Simulation summary

When PbBiFeTiO₆ [Imm2, orthorhombic] (biaxially strained by -0.5% in the (100) plane) is calculated with DFT-PBEsol, the calculated bandgap is 0.50 eV.
When the strontium rhenium oxide SrReO₃ [P6₃mc, hexagonal] is calculated with DFT-r2SCAN (remark: doubtful: it includes the strain energy of another functional's geometry), the formation energy from the elements is -2.04 eV atom⁻¹.
We ran DFT-r2SCAN on the actinium bromide AcBr₃ [P6₃/m, hexagonal] (remark: doubtful) and found that its hole effective mass (harmonic mean over directions) is 1.551 m0.
When GePbCSn [Pmm2, orthorhombic] is calculated with optB86b-vdW, the N(E) within ~0.2 eV of EF is 0.373 states/eV per atom and the average electron speed at the Fermi level is 6.102 10⁵ m/s.
When Ge₂SiC [Cm, monoclinic] (+1.5% uniaxial deformation along [001]) is calculated with vdW-DF-cx, the calculated bandgap is 0.00 eV.
When γ-P₃N₅ (biaxially strained by -3.6% in the (001) plane) is calculated with DFT (LDA), the average volume per atom is 8.6 Å^3/atom. Experiment gives unstrained P3N5 (Imm2) a volume of 9.25 Å³/atom (diffraction).
We ran MACE-MPA-0 (machine-learned potential) on Ba₆SiN₂Te [P-6m2, hexagonal] and found that its softest optical mode frequency at q = 0 (negative if unstable) is -50.93 cm^-1.
We ran DFT (LDA) on the copper zinc sulfide Cu₃ZnS₄ [P3m1, trigonal] and found that its N(E) within ~0.2 eV of EF is 0.601 states/eV per atom.
We ran DFT-PBE on the gallium aluminum nitride GaAl₂N₃ [P3m1, trigonal] (biaxially strained by +0.5% in the (0001) plane) and found that its strain along the (0001) plane normal is -0.247 %.
When Hf3GeO8 [Pmm2] is calculated with DFT-PBEsol, the unit cell dimension a is 3.486 Å, the unit-cell parameter b is 7.027 Å, the c is 5.247 Å, the theoretical density is 9.511 g/cm³ and the average nearest-neighbor distance is 1.949 Å.
We ran DFT-PBEsol on Na₄TiP₂O₉ [Cmme, orthorhombic] (-1% uniaxial deformation along [001]) and found that its distance from P to its farthest first-shell neighbor is 1.577 Å and its strain averaged over the two transverse directions is 0.236 %.
We ran DFT-r2SCAN on monoclinic Na₂CO₃ and found that its calculated bandgap is 4.53 eV.
We ran DFT-r2SCAN on ScAlN2 [R-3m] (R-3m order with 38% unlike pairs) and found that its formation energy from the elements is -1.76 eV atom⁻¹.
We ran DFT-r2SCAN on Sr₂CrAs₂O₉ [P2₁/m, monoclinic] and found that its largest single-site spin moment (m_max) is 2.160 μ_B.
We ran optB88-vdW on Pt₂SSeTe₂ [Pm, monoclinic] and found that its calculated bandgap is 0.00 eV.
We ran PET-OMAD-S (machine-learned potential) on GeSi₂O₆ [C2, monoclinic] (biaxially strained by -2.4% in the (001) plane) and found that its average volume per atom is 12.6 Å^3/atom.
When SbTe₃ [R3m, rhombohedral] (at 4 gigapascals) is calculated with DFT-PBEsol, the N(E) within ~0.2 eV of EF is 0.612 states/eV per atom and the average electron speed at the Fermi level is 8.261 10⁵ m/s.
We ran DFT-r2SCAN on FeCo7 [Pmm2] and found that its calculated bandgap is 0.00 eV.
We ran DFT-HSE06 on the scandium barium tin oxide Sc₂BaSnO₆ [R3, rhombohedral] and found that its calculated minimum direct band gap is 4.448 eV.
We ran DFT-PBEsol on the copper zinc tin selenide Cu₂ZnSnSe₄ [I-42m, tetragonal] (biaxially strained by +1.5% in the (001) plane) and found that its calculated bandgap is 0.00 eV. In experiments on unstrained Cu2ZnSnSe4 (kesterite, I-4), the band gap is 1.0 eV (approximate value).
When BAlP2 [P-4m2] is calculated with rVV10, the elastic constant C33 is 226.2 GPa and the elastic constant C44 is 89.77 GPa.
When Sn₃CGe₂ [P3m1, trigonal] is calculated with PET-OMat-S (machine-learned potential), the K0 is 53 GPa.
We ran DFT-PBEsol on the cesium manganese fluoride Cs₂MnF₆ [Fm-3m, cubic] (remark: doubtful) and found that its hole effective mass (harmonic mean over directions) is 6.753 m0.
When the lead aluminum sulfide PbAl₂S₄ [Cccm, orthorhombic] is calculated with DFT-PBE (remark: doubtful), the hole effective mass (harmonic mean over directions) is 0.744 m0.